Simulation summary

compound; space group; system; functional; remark; highest optical phonon frequency at Γ [cm⁻¹]; experiment
Zn3Hg2CdSe6; Pmm2; -; PBEsol; without LO-TO splitting; 221; -
ZnPSeS2; C2/m; -; HSE06+D3; without LO-TO splitting; 583; -
Ba2SH2; I4/mmm; -; r2SCAN; without LO-TO splitting; 900; -
AlIn3Sb3As; Cm; -; PBEsol; without LO-TO splitting; 318; -
Ga4Zn2YCa; Amm2; -; PET-OMat-S (machine-learned potential); without LO-TO splitting; 215; -
tetragonal zirconium(IV) oxide; -; +2% (100) biaxial strain; PBEsol; without LO-TO splitting; 636; unstrained ZrO2 (tetragonal, P42/nmc): highest zone-centre phonon 648 cm⁻¹ (powder, Raman spectroscopy)
Ag5BrI4; I4/mmm; +1% (110) biaxial strain; PBEsol; without LO-TO splitting; 118; -
Rb2NbCl3F; Immm; -; r2SCAN; without LO-TO splitting; 413; -
AuLaSrSTe2; Cmcm; -0.8% (001) biaxial strain; PBEsol; without LO-TO splitting; 235; -
Al2Cu3Co; Cmmm; -; PBEsol; without LO-TO splitting; 338; -
Ti2MoCu6; P6/mmm; -; PBEsol; without LO-TO splitting; 270; -
ZnMg3S3Se; P3m1; -; r2SCAN; without LO-TO splitting; 396; -